First-principles data

Cd2 Cl7 K3 in I4/mmm by PET-OMat-S (machine-learned potential) -> shear modulus (Hill average) 9.14 GPa, Young's modulus (Hill average) 24.23 GPa, elastic constant C11 43.58 GPa, elastic constant C12 11.31 GPa, elastic constant C13 14.47 GPa, elastic constant C33 40.17 GPa
Fe2PtCo in Cmmm by EAM (force field) -> volume 11.9 Å³/atom
GaBP2 in P3m1, +2% biaxial strain in the (0001) plane by PW91 -> lowest optical phonon at the zone centre (negative if imaginary) 118.1 cm⁻¹
Hf1 O4 Sn1 in Cmmm, +1% (001) biaxial strain by GGA-PBE -> lowest optical phonon at the zone centre (negative if imaginary) 117.8 cm⁻¹, mean electronic relative permittivity 4.545
Al1 La1 O6 Sc2 in R3 by PBEsol0 -> calculated band gap 6.49 eV
Ni6 Ta1 W1 in P-6m2, -1.6% (0001) biaxial strain by r2SCAN meta-GGA -> density of states within about 0.2 eV of the Fermi level 0.475 states/eV per atom, energy relative to the unstrained cell 10.29 meV/atom, mean in-plane stress, positive in tension -9.019 GPa
Al1 C1 Ga1 O1 in P3m1 by GGA-PBEsol -> volume 11.7 Å³/atom
cubic ReO3 by r2SCAN meta-GGA (remark: doubtful) -> density of states within about 0.2 eV of the Fermi level 0.217 states/eV per atom
tetragonal perovskite PbTiO3, uniaxial [001] strain of +3.6%, laterally clamped by GW (G0W0@PBE) -> calculated smallest direct gap 4.469 eV
FeSi-type CrSi, +3% (001) biaxial strain by r2SCAN meta-GGA -> density of states within about 0.2 eV of the Fermi level 1.061 states/eV per atom, energy relative to the unstrained cell 28.40 meV/atom, mean in-plane stress, positive in tension 11.92 GPa
ordered MgS0.75Te0.25 in Pm, ε_[010] = +2.25%, uniaxial by GGA-PBEsol -> calculated smallest direct gap 2.194 eV
BaSrO2 in R-3m, -2.4% biaxial strain in the (11-20) plane by GGA-PBEsol -> lattice constant c 18.07 Å, density 5.814 g/cm³, mean distance to the nearest neighbour 2.568 Å, shortest distance from Ba to its first shell of neighbours 2.667 Å, longest distance from Ba to its first shell of neighbours 2.710 Å, strain normal to the (11-20) plane 1.932 %
Nb3TaO8 in Cmmm by PET-OMat-S (machine-learned potential) -> volume 12.2 Å³/atom
KTaO3 in Pm-3m, -4.5% uniaxial strain along [111], other dimensions held by GGA-PBE (remark: doubtful) -> lowest optical phonon at the zone centre (negative if imaginary) 104.1 cm⁻¹
MgO in Fm-3m by GGA-PBEsol -> highest zone-centre vibration of the computed cell 559.5 cm⁻¹
C5 Ge2 Si6 Sn1 in R3m by r²SCAN+rVV10 -> density of states within about 0.4 eV of the Fermi level 0.120 states/eV per atom
ordered AlTe0.5Se0.5 in P3m1 by rev-vdW-DF2 -> formation energy -0.53 eV/atom
Mn1 Se1 in Cmcm by GGA-PBEsol -> volume 18.1 Å³/atom [experiment: Mn1 Se1 (P63mc): volume = 24.70 Å³/atom (diffraction)]
Br1 Mn2 Sb1 in R3m by GGA-PBEsol -> magnetic moment 0.01 μB/atom
Au2P3 in C2/m by DFT-LDA -> volume 18.1 Å³/atom [experiment: volume = 18.77 Å³/atom (diffraction)]
rhombohedral BaTiO3 in R3m, +3% (0001) biaxial strain by rigid-ion Morse (force field) (remark: doubtful) -> volume 13.4 Å³/atom [experiment: unstrained BaTiO3 (R3m): volume = 12.84 Å³/atom (diffraction)]
Cd2 Pb1 Sn1 Te8 Zn4 in Pm, +2.4% (010) biaxial strain by r2SCAN meta-GGA -> longest distance from Te to its first shell of neighbours 3.020 Å, strain normal to the (010) plane -1.658 %
ordered In0.75Al0.25P in P-43m, +1.2% (001) biaxial strain by GW (G0W0@PBEsol) -> calculated smallest direct gap 1.575 eV [experiment: In0.75Al0.25P (alloy, P63mc): band gap = 2.05 eV (nanostructure, 300 K, cathodoluminescence)]
Mo1 N3 Nb2 in P-3m1 by GGA-PBEsol -> density of states within about 0.2 eV of the Fermi level 0.544 states/eV per atom